Simulation summary

GGA-PBE predicts that magnesium silicon nitride in P3m1, no. 156 ((0001) plane strained biaxially by +1%) (remark: without LO-TO splitting) has a highest-frequency Γ mode without LO–TO splitting of 1016 cm^-1. Experimentally, unstrained MgSiN2 (wurtzite-derived orthorhombic, Pna21) has a highest zone-centre phonon of 1026 cm⁻¹ (powder, Raman). r2SCAN+rVV10 predicts that tin(IV) sulfide in Ibam, no. 72 has a mean atomic volume of 29 Å³/atom. r²SCAN gives W3V in Cmmm, no. 65 (remark: without LO-TO splitting) a highest-frequency Γ mode without LO–TO splitting of 273 cm^-1. revPBE+D3(BJ) predicts that a sheet of boron monoarsenide has a VBM depth below vacuum of 4.9 eV. r²SCAN gives Ag2LiSb in Fm-3m, no. 225 a mean atomic volume of 19 Å³/atom. PET-OMat-S (machine-learned potential) gives Au2LiNaSe2 in P4mm, no. 99 (remark: without LO-TO splitting) a highest-frequency Γ mode without LO–TO splitting of 215 cm^-1. GGA-PBEsol predicts that Ag2CuSn in Pm (+2.4% biaxial strain in the (001) plane) has a longest Cu–neighbour distance in the first coordination sphere of 3.168 Å and a strain perpendicular to the (001) plane of -2.910 %. PBEsol+SOC gives a sheet of SnGeSe2 (+4% biaxial strain in its plane) a calculated band gap Eg of 1.2 eV. GGA-PBE gives TiWCSi in R3m, no. 160 a mean atomic volume of 13 Å³/atom. GGA-PBE predicts that RhIr3 in C2/m, no. 12 ([100], [010] shear strain component = +3.38%) has a density of states within about 0.2 eV of the Fermi energy of 1.033 states/eV per atom, a ΔE vs. the undeformed cell of 9.132 meV per atom and a shear component of the stress tensor of 5.971 GPa. MACE-MPA-0 (machine-learned potential) gives L12 Ag3Mg (+1.5% (001) biaxial strain, out-of-plane dimension fixed) (remark: without LO-TO splitting) a highest-frequency Γ mode without LO–TO splitting of 186 cm^-1. SevenNet-0 (machine-learned potential) predicts that SnAlCu6 in Pmm2, no. 25 (under uniaxial strain of -1.5% in the [001] direction) has a mean atomic volume of 13 Å³/atom.